With HSE12s+SOC, we obtain for BaLuP₂O₈ (P-3m1, No. 164) (at 2 GPa) a V/N of 15 Å3/atom.
With PBEsol, we obtain for Y₃Sc₂GaN₆ (Pmm2, No. 25) a V/N of 13 Å3/atom.
With PBEsol, we obtain for MoWO₅ (C2/c, No. 15) a V/N of 12 Å3/atom.
Calculations on PdPb (Cmcm, No. 63) with r2SCAN yield a V/N of 22 Å3/atom.
With GFN1-xTB (tight binding), we obtain for Nb₇Ru (Im-3m, No. 229) (+4.5% uniaxial strain along [001]) a V/N of 18 Å3/atom.
With r2SCAN, we obtain for SrMg₆Al₂ (P4/mmm, No. 123) a V/N of 24 Å3/atom.
Calculations on Al8As3Sb5 (R3m) with PBEsol yield a V/N of 27 Å3/atom.
Calculations on Pd4NiCuGa2 (P4/mmm) with HSEsol yield a V/N of 13 Å3/atom.
With Tersoff (force field), we obtain for BeO (P42/mnm) (-2% uniaxial strain along [100]) (remark: doubtful: the cell isn't fully relaxed) a V/N of 8 Å3/atom. Experimentally, unstrained BeO (P42/mnm) has a volume of 6.97 Å³/atom (diffraction).
With PBEsol, we obtain for MgV2O4 (Cmcm) (spins alternating (010) planes) a V/N of 9 Å3/atom. As measured, MgV2O4 (Fd-3m) has a volume of 10.66 Å³/atom (diffraction).
Calculations on MnAl (Pm-3m, No. 221) (+1.5% uniaxial strain along [111]) with r2SCAN (remark: doubtful) yield a V/N of 14 Å3/atom.
With SOGGA, we obtain for V₂Al (I4/mmm, No. 139) a V/N of 14 Å3/atom.
With MACE-MPA-0 (machine-learned potential), we obtain for Lu₄Si₃GeO₁₄ (R-3m, No. 166) a V/N of 10 Å3/atom.
With PBEsol, we obtain for AgZrNO (P4/mmm, No. 123) (at 10 GPa) a V/N of 12 Å3/atom.
Calculations on La₂Lu₂In₂O (I4/mmm, No. 139) with HSE06 yield a V/N of 27 Å3/atom.
With r2SCAN, we obtain for TaPt₆Ga (Cmmm, No. 65) a V/N of 15 Å3/atom.
With r2SCAN, we obtain for Zr₂AgNi₃In₂ (P-4m2, No. 115) (-1.5% uniaxial strain along [001]) a V/N of 16 Å3/atom.
With PET-MAD-S 1.6 (machine-learned potential), we obtain for Nb4TiC3 (P63/mmc) (at 8 GPa) a V/N of 13 Å3/atom.
With PBEsol, we obtain for TiSiO₄ (F-43m, No. 216) a V/N of 21 Å3/atom.
Calculations on Sr₂ZnPBi (Cmc2₁, No. 36) with SOGGA11 yield a V/N of 31 Å3/atom.
Calculations on C₉H₅F₃MoO₃ (P1, No. 1) (at 8 GPa) with rVV10 yield a V/N of 9 Å3/atom. As measured, C9H5F3MoO3 (P1) at ambient pressure has a volume of 12.06 Å³/atom (123 K, diffraction).
Calculations on Hf3RhCo2Al3 (P-62m) with MACE-MPA-0 (machine-learned potential) yield a V/N of 16 Å3/atom.
Calculations on SrPdNiGa₅ (Imm2, No. 44) with r2SCAN yield a V/N of 18 Å3/atom.
Calculations on IrAgNi₂Al₄ (I4mm, No. 107) with HSE06 yield a V/N of 13 Å3/atom.